Simulation summary

ordered PtS₀.₅Se₀.₅Te (space group P3m1, no. 156) was studied in PBE+D3(BJ), where its density ρ equals 9.766 g/cm^3, its average nearest-neighbor distance equals 2.619 Å, its a-axis length equals 3.642 Å, its unit-cell parameter c equals 11.20 Å and its mean distance d_avg of the 6 nearest atoms from the Pt site equals 2.621 Å.
Within GGA-PBEsol, ZrSi₂O₆ (space group C222, no. 21) (at p = 3 GPa) is found to have a computed minimum direct band gap of 5.340 eV.
A sheet of MnFeBr₄ (in-plane uniaxial ε = +4%, ⊥ shortest lattice translation, other dimensions kept constant) was studied in GGA-PBEsol, where its average nearest-neighbor distance equals 2.616 Å, its thickness between the outermost atoms equals 2.931 Å, its shortest bond length from Br to its first coordination sphere equals 2.594 Å and its longest Br–neighbour distance in the first coordination sphere equals 2.705 Å.
sulvanite copper niobium sulfide (space group P4̄3m, no. 215) was studied in GW (G0W0 from PBE) (remark: doubtful: the step to a band edge, which was taken from another method's bands, may not hold here), where its computed minimum direct band gap equals 2.867 eV.
LaRhGe₃ (space group I4mm, no. 107) (-2.4% isotropic strain within the (110) plane) was studied in r²SCAN, where its V/N equals 19.3 Å^3/atom.
Within r²SCAN, Ni₂CuSn (space group Amm2, no. 38) is found to have a V/N of 12.9 Å^3/atom. Experiment gives Ni2CuSn (Fm-3m) a volume of 13.05 Å³/atom (diffraction).
Within vdW-DF-C09, Mg₄SnSe₄Te (space group R3m, no. 160) is found to have a V/N of 23.1 Å^3/atom.
Within rev-vdW-DF2, WHfTe4 (space group P3m1) is found to have a ΔEf of -0.29 eV/atom.
Within r²SCAN, hcp Hf (space group P63/mmc) (remark: doubtful) is found to have a mean carrier speed at the Fermi energy of 3.995 10⁵ m/s.
Within PET-OMat-S (machine-learned potential), B2 NiMn (space group Pm3̄m, no. 221) is found to have a V/N of 12.4 Å^3/atom. Measurements on it find a volume of 13.23 Å³/atom (diffraction).
ZrTi7N4 (space group Cm) (+2% biaxial strain in the (001) plane, other dimensions held) was studied in LDA, where its computed bandgap equals 0.00 eV.
Within rigid-ion Morse (force field), ordered Ge₀.₅Si₀.₅O₂ (space group Cmmm, no. 65) (-1.6% [100] uniaxial strain) is found to have an E_strained − E_unstrained of 2.566 meV atom⁻¹ and a tension-positive uniaxial stress of -5.896 GPa.
Within GGA-PBE, Mg₅ZnO₆ (space group C2/m, no. 12) (+0.75% isotropic strain within the (010) plane) is found to have a V/N of 9.8 Å^3/atom.
Al₃P₂As (space group P3m1, no. 156) (keeping the Ga₃P₂As lattice) was studied in GGA-PBEsol, where its average nearest-neighbor distance equals 2.370 Å and its mean distance d_avg of the 4 nearest atoms from the Al site equals 2.386 Å.
Within WC, Sc4InN5 (space group C2/m) (+1.6% biaxial strain in the (001) plane) is found to have a computed bandgap of 0.66 eV.
β1-trinickel silicide (at p = 2.5 GPa) was studied in revPBE, where its V/N equals 10.8 Å^3/atom.
Within GGA-PBEsol, TaWC (space group P3m1) (on the lattice of TaNbC) is found to have a ρλ along the c-axis of 10.18 10⁻¹⁶ Ω m².
Within r²SCAN, YScTa2O8 (space group P2) (+1.5% biaxial strain in the (010) plane) is found to have an E_strained − E_unstrained of 5.458 meV atom⁻¹ and an average in-plane normal stress (+ tensile, − compressive) of 4.964 GPa.
Within GGA-PBEsol, ordered Nb₀.₅Ta₀.₅VSi₂ (space group Pmmm, no. 47) (at p = 16 GPa) is found to have a DOS within ~0.2 eV of EF of 0.577 states/eV per atom.
Within GGA-PBEsol, Mn6AlGe (space group P4/mmm) (remark: not the ground state) is found to have a net magnetic moment μ of 1.26 μB per atom.
Li2AgCd (space group F-43m) was studied in PET-OMat-S (machine-learned potential), where its V/N equals 17.9 Å^3/atom.
ScIn₂YN₄ (space group C2/m, no. 12) was studied in GGA-PBEsol, where its V/N equals 12.6 Å^3/atom.
ordered InSb₀.₂₅As₀.₇₅ (space group P3m1, no. 156) (-1.6% isotropic strain within the (0001) plane) was studied in GGA-PBEsol, where its V/N equals 29.1 Å^3/atom.
Sn₃PO₄F₃ (space group R3, no. 146) was studied in LAK (remark: doubtful), where its harmonic mean of the directional hole effective masses equals 4.692 m0.
GeSi4 (space group R3m) (-1.5% biaxial strain in the (0001) plane) was studied in GGA-PBEsol, where its εzz (z normal to the (0001) plane) equals 0.682 %.
GaSb (gallium antimonide) (+3% [001] uniaxial strain, lateral dimensions fixed) was studied in MACE-MPA-0 (machine-learned potential), where its E_strained − E_unstrained equals 5.718 meV atom⁻¹ and its tension-positive uniaxial stress equals 2.036 GPa.
MnNi₃ (space group P6̄m2, no. 187) was studied in r²SCAN, where its net magnetic moment μ equals 1.49 μB per atom. When MnNi3 (Pm-3m) is measured, the saturation moment per atom is 1.015 μB (ordered, annealed 3 weeks at 470 C, extrapolated to infinite field and 0 K, specific magnetization).
B1 ytterbium monotelluride was studied in PET-OMat-S (machine-learned potential), where its V/N equals 27.7 Å^3/atom. When it is measured, the volume is 32.31 Å³/atom (diffraction).
Within vdW-DF2, layered LCO (space group R3̄m, no. 166) (+2% isotropic strain within the (0001) plane) is found to have a V/N of 9.0 Å^3/atom. Experiment gives unstrained LiCoO2 (R-3m) a volume of 8.06 Å³/atom (diffraction).
CsKWF₆ (space group P4/nmm, no. 129) was studied in WC, where its ΔEf equals -2.68 eV/atom.
ordered Ge₀.₅Si₂.₅N₄ (space group Pm, no. 6) (-2.25% isotropic strain within the (100) plane) was studied in LDA, where its V/N equals 10.3 Å^3/atom.
Within HSE06@PBE, MgCd3S3Se (space group Pm) is found to have a computed minimum direct band gap of 2.075 eV.